Calculated properties

1. tetragonal GaHf₂Sb₃ (space group #115), under an applied pressure of 3 GPa: optB88-vdW mean atomic volume 21.9 Å³/atom
2. B19 PtV: LAK mean atomic volume 14.4 Å³/atom; vs measured: PtV (P4/mmm): volume = 14.08 Å³/atom (diffraction)